DFT results

Calculations on BaSr3Ag4Sb4 (#12) with hybrid DFT (HSE06) yield a ΔE_f of -0.88 eV per atom.
Calculations on CsCuTe (#187) with DFT (PBEsol) yield a frequency of the lowest Γ-point optical mode (negative values denote imaginary frequencies) of 57.49 1/cm.
With DFT (r2SCAN), we obtain for FeB2 (#62) (pressure: 5 GPa) a d_max from B to its first coordination shell of 2.202 angstrom and a ΔV/V_0 of -1.470 %.
With hybrid DFT (HSE06), we obtain for Al3BNP3 (#8) (pressure: 2 GPa) a frequency of the lowest Γ-point optical mode (negative values denote imaginary frequencies) of 112.3 1/cm.
As measured, SnS (Pnma) at ambient pressure has a Debye temperature of 190 K (effective lattice temperature seen by Sn, high-temperature region, 119Sn Mössbauer recoil-free fraction). With DFT (r2SCAN), we obtain for alpha-SnS (Pnma) (at 4.5 GPa) a Debye characteristic temperature from elastic data of 273.3 K.
With EAM (force field), we obtain for Co2NiAl (#123) (pressure: 3 GPa) (remark: doubtful: it relaxed to a cell whose proportions differ from the given one's by over 8%) a frequency of the lowest Γ-point optical mode (negative values denote imaginary frequencies) of 186.7 1/cm.
Calculations on BeAg2TiS4 (I-42m) with SCAN (remark: doubtful: it includes the strain energy of another functional's geometry) yield a ΔE_f of -0.86 eV per atom.
Calculations on chalcopyrite CuBSe2 (under uniaxial strain of +1.5% in the [110] direction) with MS-PBEl yield a strain energy E_s of 1.256 meV atom⁻¹ and an applied uniaxial stress (σ > 0 for tension) of 1.973 GPa.
Calculations on TiWCrC3 (#156) with hybrid DFT (HSE06) yield a theoretical energy gap of 0.00 eV.
Calculations on InAl3P3As (#25) with SevenNet-l3i5 (machine-learned potential) yield a cell volume per atom of 22.8 A^3/atom.
Calculations on HfSn2GeO8 (#65) with PET-OMAD-S (machine-learned potential) yield a cell volume per atom of 11.5 A^3/atom.
Calculations on MgCdO2 (#59) with DFT (PBEsol) yield a CBM effective mass of 0.22 m_0.
With DFT (r2SCAN), we obtain for SrMgSi (#131) a DOS within ~0.2 eV of E_F of 0.164 states/eV per atom.
With r2SCAN+rVV10, we obtain for GeTe (#87) a theoretical E_g^dir of 0.337 eV.
With rMS-RPBEl, we obtain for Cs2La2SSe3 (P3m1) (-0.75% biaxial strain in the (0001) plane) a cell volume per atom of 36.3 A^3/atom.
With DFT (r2SCAN), we obtain for Fe8Co2AlSn (#139) a cell volume per atom of 12.5 A^3/atom.
Calculations on Zn4N (Pm-3m) with hybrid DFT (HSE06) yield a cell volume per atom of 14.3 A^3/atom.
With PET-MAD-S 1.6 (machine-learned potential), we obtain for Ir6SiGe (#121) (under uniaxial strain of +1.5% in the [001] direction) a frequency of the lowest Γ-point optical mode (negative values denote imaginary frequencies) of 44.76 1/cm.
Calculations on C3Si5 (#160) with DFT (LDA) yield a DOS within ~0.2 eV of E_F of 0.179 states/eV per atom.
When unstrained PdSe2 (orthorhombic puckered pentagonal layered, Pbca) is measured, the highest zone-centre phonon is 271.5 cm⁻¹ (300 K, Raman). With r2SCAN+rVV10, we obtain for PdSe2 (#14) (biaxial ε_∥ = -1%, (001) plane) (remark: without LO-TO splitting) an ω_max(Γ) of 262 1/cm.
With optB88-vdW, we obtain for ScHfMo4 (#216) (pressure: 10 GPa) a DOS within ~0.2 eV of E_F of 0.729 states/eV per atom.
With DFT (PBEsol), we obtain for tetragonal AgInS2 (+2% [100] uniaxial strain, lateral dimensions fixed) a strain energy E_s of 2.214 meV atom⁻¹ and an applied uniaxial stress (σ > 0 for tension) of 1.473 GPa.
Calculations on Pb4SSeTe2 (#25) with DFT (PBEsol) yield a ΔE_f of -0.44 eV per atom.
Calculations on Au2CdSiSe2STe (#8) with DFT (r2SCAN) yield a CBM effective mass of 0.60 m_0.
With r2SCAN+D4, we obtain for LaTeO3F (P-1) a theoretical energy gap of 4.21 eV.
When Ba4Sb2O (I4/mmm) is measured, the volume is 33.55 Å³/atom (diffraction). With PET-OMAD-S (machine-learned potential), we obtain for Ba4Sb2O (#107) a cell volume per atom of 35.5 A^3/atom.
Calculations on MnCo2AgN (#123) with hybrid DFT (HSE06) yield a theoretical energy gap of 0.00 eV.
Experiment gives Al2O3 (R-3c) a volume of 8.47 Å³/atom (diffraction). With rigid-ion Morse (force field), we obtain for Al2O3 (#194) a cell volume per atom of 8.8 A^3/atom.
Calculations on CaB2O4 (#66) with HISS+SOC yield a theoretical energy gap of 8.37 eV.
Calculations on InAlSb2 (#115) (biaxial ε_∥ = +1%, (001) plane) with PBEsol+SOC yield a cell volume per atom of 32.1 A^3/atom.
Calculations on B5N3PAs (#44) (pressure: 8 GPa) with DFT (r2SCAN) yield a d_max from B to its first coordination shell of 1.919 angstrom and a ΔV/V_0 of -2.972 %.
Calculations on Zr6NiGa2 (#189) (pressure: 2 GPa) with PET-MAD-S 1.6 (machine-learned potential) yield a cell volume per atom of 19.6 A^3/atom.